Simulation summary

SbI in P6_3/mmc, hexagonal | GGA-PBEsol | density: 7.000 g/cm³ | mean distance to the nearest neighbour: 3.300 Å | lattice constant a: 3.669 Å | lattice constant c: 10.12 Å | mean distance from the Sb site to its 6 nearest neighbours: 3.300 Å
RuVN in P4/nmm, tetragonal | PET-OMAD-S (machine-learned potential) | energy of formation: -0.72 eV per atom
InScN2 in P4/mmm, tetragonal, +5.4% [001]/[110] shear strain | MS2 | energy relative to the unstrained cell: 14.65 meV/atom | shear stress: 7.354 GPa
body-centered cubic Na | GGA-PBEsol | elastic constant C44: 6.37 GPa | Drude plasma energy (mean over directions): 6.030 eV | resistivity times mean free path, ρλ (mean over directions): 13.98 10⁻¹⁶ Ω m² | Poisson's ratio (Hill average): 0.340 [observed: C44 = 4.2 GPa (cubic, single crystal, 298 K, adiabatic), plasma energy = 5.91 eV (from optical plasma edge, core polarisation neglected), Poisson's ratio = 0.361 (Voigt-Reuss-Hill average of measured elastic constants)]